Calculated properties

Task: estimate the r2SCAN result for CsMnVO4 (F-43m).
Answer: lesser of the donor's d share of the valence edge and the acceptor's d share of the conduction edge 60 %

Task: estimate the HSE06 result for CsMnHfAsS2 (Cmcm).
Answer: computed band gap 0.96 eV

Task: estimate the r²SCAN+rVV10 result for PaOF3 (R3m).
Answer: volume 15.3 Å³/atom

Task: estimate the r²SCAN+U result for Fe2O3 (Cm).
Answer: largest atomic moment 3.97 μB
Measurements on Fe2O3 (α, R-3c) find an ordered moment of 4.9 μB (for Fe).

Task: estimate the PBEsol result for ThAu2In (Fm-3m).
Answer: volume 22.1 Å³/atom
In experiments on it, the volume is 22.09 Å³/atom (diffraction).

Task: estimate the r2SCAN result for MgNi(CO3)2 (R-3) (remark: the magnetic order is undecided).
Answer: net magnetic moment 0.20 μB/atom

Task: estimate the r²SCAN+U result for Fe2SiO5 (I41/amd).
Answer: computed band gap 1.66 eV

Task: estimate the r2SCAN result for PtSi3P2 (P1).
Answer: net magnetic moment 0.00 μB/atom

Task: estimate the r²SCAN+rVV10 result for Li4MnO4F (I-4).
Answer: volume 10.1 Å³/atom

Q: What does r²SCAN+rVV10 give for KOH·4H2O (Amm2)?
A: The formation energy is -1.16 eV/atom.

Q: What does r²SCAN+rVV10 give for SiAs (P-3m1)?
A: The net magnetic moment is 0.00 μB/atom.

Task: estimate the HSE06 result for NaTa(BO3)2 (R-3).
Answer: computed band gap 5.72 eV

Task: estimate the r2SCAN result for HfMnAs (Pnma).
Answer: density 10.71 g/cm³, energy above competing phases 5 meV/atom, cohesive energy 4.92 eV/atom and states at Fermi level 0.56 per eV per atom

Task: estimate the r2SCAN result for Li4CaZnFe4O10 (P1).
Answer: density 3.70 g/cm³ and cohesive energy 4.83 eV/atom

Task: estimate the G0W0 from HSE06 result for Rb3ZnP2H (Cm) (start: HSE06).
Answer: least direct gap by G0W0 from HSE06 2.85 eV and excess of the least direct gap over the band gap by G0W0 from HSE06 0.41 eV

Q: What does r2SCAN give for RbAl2F7 (P4/mmm)?
A: The net magnetic moment is 0.00 μB/atom.

Q: What does r2SCAN give for KYSn (Pnma)?
A: The net magnetic moment is 0.00 μB/atom.

Q: What does r²SCAN+U give for K2NiF4-type Sr2TiO4?
A: The formation energy is -3.37 eV/atom.
Experiment gives it a formation enthalpy of -2309.2 kJ/mol (298 K).

Task: estimate the PBEsol result for TiSe (P6_3/mmc).
Answer: volume 16.5 Å³/atom
Measurements on it find a volume of 17.06 Å³/atom (diffraction).

Task: estimate the r²SCAN+rVV10 result for PbFCl-type EuOCl (remark: the magnetic order is undecided).
Answer: largest atomic moment 5.99 μB, magnetisation 1.33 T, size of the spin polarisation at Fermi level 100 % and lead of parallel spins over the best other order 1 meV per magnetic atom

Task: estimate the r2SCAN result for CuVO2 (P6_3/mmc) (remark: the magnetic order is undecided).
Answer: net magnetic moment 0.00 μB/atom

Task: estimate the HSE06 result for Tl4WO5 (F-43m).
Answer: computed band gap 3.57 eV

Q: What does r²SCANh give for palmierite-type Ba3V2O8?
A: The net magnetic moment is 0.00 μB/atom.

Task: estimate the r2SCAN result for NaLi3Zn2O4 (C2).
Answer: density 3.72 g/cm³, energy above competing phases 41 meV/atom and cohesive energy 3.76 eV/atom

Q: What does r2SCAN give for Cs2Se3 (Cmc2_1)?
A: The volume is 39.1 Å³/atom.
In experiments on Cs2Se3 (Cmc21), the volume is 37.86 Å³/atom (diffraction).

Task: estimate the r²SCAN+U result for MnCrO3(OH) (Cc).
Answer: volume 8.5 Å³/atom

Task: estimate the r2SCAN result for Rb2NaZrF6 (I4/mmm).
Answer: formation energy -3.29 eV/atom

Q: What does r²SCAN+rVV10 give for RbScSe2 (P6_3/mmc)?
A: The energy to give off solid Se is 3.57 eV per Se atom and the mass that the first step gives off as Se is 13.7 %.

Task: estimate the r2SCAN result for FeN (Fm-3m).
Answer: volume 9.4 Å³/atom
As measured, FeN (F-43m) has a volume of 9.99 Å³/atom (diffraction).

Task: estimate the r2SCAN result for Mg5Ag (P6_322).
Answer: computed band gap 0.00 eV

Q: What does r²SCANh give for tetrarooseveltite (BiAsO4)?
A: The computed least direct gap is 4.53 eV and the density is 7.67 g/cm³.
Experimentally, it has a density of 7.64 g/cm³ (tetrarooseveltite, scheelite type, from X-ray cell).

Task: estimate the r²SCAN+U result for CsRbMo2F6 (F-43m).
Answer: volume 19.2 Å³/atom